Simulation summary

According to GGA-PBEsol, monoclinic Mo2 S1 Se7 W2 (#8) (remark: doubtful) has a mean electron effective mass of 0.47 m_e.

At the PET-OMat-S (machine-learned potential) level, monoclinic As2 Ba1 Ni2 (#12) (+0.8% biaxial strain parallel to (001)) shows a volume of 20.5 Å³/atom.

At the SCAN level, monoclinic Hf1 Si4 W1 Zr2 (#6) shows a density of states within about 0.2 eV of the Fermi level of 0.433 states/eV per atom.

According to mBJ, paraelectric LiNbO3 (R-3c) has a computed smallest direct gap of 3.474 eV. As measured, LiNbO3 (R3c) has a smallest direct gap of 4.3 eV (single crystal, 298 K, direct transition).

At the GGA-PBEsol level, trigonal Ga1 N2 Y1 (#156) (biaxially strained by +2.4% in the (0001) plane, cell otherwise fixed) (remark: without LO-TO splitting) shows a highest zone-center phonon frequency of 597 cm-1.

According to GGA-PBE, orthorhombic Fe2 Mn1 Ni8 Pt1 (#47) has a net magnetic moment of 1.20 μB/atom.

At the GGA-PBEsol level, BaSrZr2O6 (Pmm2) shows an energy relative to the I-42m structure of 15.85 meV/atom.

At the WC level, monoclinic Ge1 Ni2 Si3 Ti2 (#6) shows a density of states within about 0.2 eV of the Fermi level of 0.625 states/eV per atom.

According to r²SCAN+rVV10, rhombohedral Au1 Ga1 S1 Te1 (#160) (at 0.5 GPa) has a density of states within about 0.2 eV of the Fermi level of 0.090 states/eV per atom.

At the GGA-PBEsol level, tetragonal Al1 La2 O6 Ru1 (#123) (at 3 GPa) (remark: doubtful) shows a largest spin moment on one atom of 0.128 μB.

According to r²SCAN, trigonal Ba3 O9 Pb2 Zr1 (#164) (remark: doubtful) has a hole mass (harmonic mean over directions) of 0.829 m_e.

At the GGA-PBE level, scheelite-type NaO4I shows a volume of 15.3 Å³/atom. In experiments on it, the volume is 14.18 Å³/atom (diffraction).

According to PET-OMat-S (machine-learned potential), orthorhombic Ge2 Ti1 V1 (#71) has a formation energy of -0.29 eV/atom.

According to PET-OMAD-S (machine-learned potential), MgZnTe2 (R-3m) has a volume of 24.3 Å³/atom.

According to PET-OMAD-S (machine-learned potential), orthorhombic Hf3 N4 Nb1 (#65) has a shear modulus (Hill average) of 152.4 GPa, a Young's modulus (Hill average) of 381.3 GPa, a Poisson's ratio (Hill average) of 0.251, a longitudinal speed of sound in a polycrystal of 6.001 km/s, a transverse speed of sound in a polycrystal of 3.461 km/s and an elastic Debye temperature of 511.9 K.

According to Stillinger-Weber (force field), orthorhombic Cd1 Hg1 S1 Se1 (#25) (+3.6% biaxial strain parallel to (001)) has a volume of 27.3 Å³/atom.

At the GGA-PBE level, Zn2SeTe (P3m1) (+1.5% biaxial strain in the (11-20) plane) shows a volume of 27.1 Å³/atom.

At the PET-MAD-S 1.6 (machine-learned potential) level, trigonal Ge3 Si5 (#156) (-1% biaxial strain parallel to (0001)) shows a volume of 20.7 Å³/atom.

At the PET-OMat-S (machine-learned potential) level, cubic Cs1 Os2 S6 (#227) shows a longitudinal speed of sound in a polycrystal of 4.532 km/s, a transverse speed of sound in a polycrystal of 2.491 km/s and an elastic Debye temperature of 281.6 K.

According to GGA-PBEsol, monoclinic As1 Ga4 P2 Sb1 (#8) (+2.4% biaxial strain parallel to (001)) has a volume of 23.4 Å³/atom.

At the GGA-PBEsol level, orthorhombic B2 In1 N3 (#36) shows a lowest optical phonon at the zone centre (negative if imaginary) of 85.79 cm⁻¹.

At the HSE06@PBE level, a nanosheet of Bi1 Sb1 Te3 shows an electron affinity of 4.27 eV.

According to r²SCAN, hcp lanthanum (#194) (-0.8% biaxial strain parallel to (0001)) has a lowest optical phonon at the zone centre (negative if imaginary) of 32.14 cm⁻¹.

According to HSE06@PBE, rhombohedral Ge1 Hf1 O6 Zn2 (#146) has a computed band gap of 4.64 eV.